Simulation summary

monoclinic C₂H₈AtN [C2/m] was studied in ωB97X, where its computed band gap equals 8.92 eV.
rhombohedral Ru₂Co₄Cu [R3m] was studied in DFT (PBEsol) (remark: doubtful), where its net magnetic moment equals 0.81 μB/atom.
Sr2MnNbO6 [I4/m] was studied in MACE-MPA-0 (machine-learned potential) (remark: without LO-TO splitting), where its highest zone-center phonon frequency equals 745 cm-1.
Within HSE06 hybrid DFT, Al3BP4 [Amm2] is found to have a formation energy of -0.46 eV/atom.
tetragonal CaNiO₂ [P4/mmm] (at 4 GPa) was studied in OFR2, where its net magnetic moment equals 0.10 μB/atom.
Within SevenNet-0 (machine-learned potential), triclinic Nb₃MoAl₄ [P1̄] is found to have a bulk modulus of 116 GPa.
In experiments on unstrained ZnV2O6 (C2/m), the smallest direct gap is 2.6 eV (powder, diffuse reflectance). Within HSE06 hybrid DFT, monoclinic ZnV₂O₆ [C2] (uniaxial ε_[100] = -3%, ε_⊥ = 0) is found to have a computed smallest direct gap of 4.193 eV.
YTaN2O [Fmmm] (on the lattice of LaTaN2O) was studied in mBEEF (remark: doubtful), where its mean electron effective mass equals 0.42 m_e.
Within PET-OMAD-S (machine-learned potential), monoclinic Ga₄Al₃InAs₆Sb₂ [Cm] is found to have a formation energy of -0.25 eV/atom.
rhombohedral Ti₂Co₃Ag₂ [R3m] was studied in r2SCAN meta-GGA, where its volume equals 14.5 Å³/atom.
Within DFT (PBEsol), hexagonal Ta₄V₃ [P6/mmm] is found to have a volume of 15.8 Å³/atom.
Within EAM (force field), orthorhombic Ni₅CoPd₃Pt [Pmm2] is found to have a shear modulus (Hill average) of 53.91 GPa, a Young's modulus (Hill average) of 146.3 GPa, a Poisson's ratio (Hill average) of 0.357, a longitudinal speed of sound in a polycrystal of 4.604 km/s, a transverse speed of sound in a polycrystal of 2.171 km/s and an elastic Debye temperature of 312.7 K.
orthorhombic Co₂Pd₂Cu₃ [Imm2] was studied in DFT (PBEsol), where its longest distance from Pd to its first shell of neighbours equals 2.617 Å.
Within SevenNet-0 (machine-learned potential), CsLaSn2O6 [P4/mmm] (-1% uniaxial strain along [001]) is found to have an energy relative to the unstrained cell of 0.946 meV/atom and a uniaxial stress, positive in tension of -2.136 GPa.
hexagonal Hf₄InC₂Sb [P6̄m2] (at 2.5 GPa) was studied in SevenNet-l3i5 (machine-learned potential), where its volume equals 17.4 Å³/atom.
Zr2InN [P63/mmc] (+1.6% biaxial strain in the (0001) plane) was studied in DFT (PBEsol), where its density of states within about 0.2 eV of the Fermi level equals 0.430 states/eV per atom and its mean in-plane stress, positive in tension equals 3.702 GPa.